First-principles data

SnP2S6 in R3 / rev-vdW-DF2 / cell volume per atom: 22.6 Å3/atom
PbIF in P4/nmm, no. 129 / r²SCAN+rVV10 / cell volume per atom: 26.3 Å3/atom [expt.: volume = 26.33 Å³/atom (293 K, diffraction)]
cubic BaSO4 / DFT-r2SCAN / cell volume per atom: 16.2 Å3/atom [expt.: BaSO4 (Pnma): volume = 14.46 Å³/atom (diffraction)]
YMn2P2 in I4/mmm / DFT-r2SCAN / cell volume per atom: 16.1 Å3/atom
MnNi6BeTe in Amm2, no. 38 / r²SCAN+rVV10 / cell volume per atom: 12.7 Å3/atom
ZrO2 in P21/m, no. 11 / DFT-PBE / cell volume per atom: 12.1 Å3/atom [expt.: ZrO2 (P21/c): volume = 11.74 Å³/atom (diffraction)]
K2LiCrBr6 in P-3m1, no. 164 / r²SCAN+rVV10 / cell volume per atom: 28.3 Å3/atom
Ce2Mn2Cu6Zn9 in R-3m / DFT-r2SCAN / cell volume per atom: 15.3 Å3/atom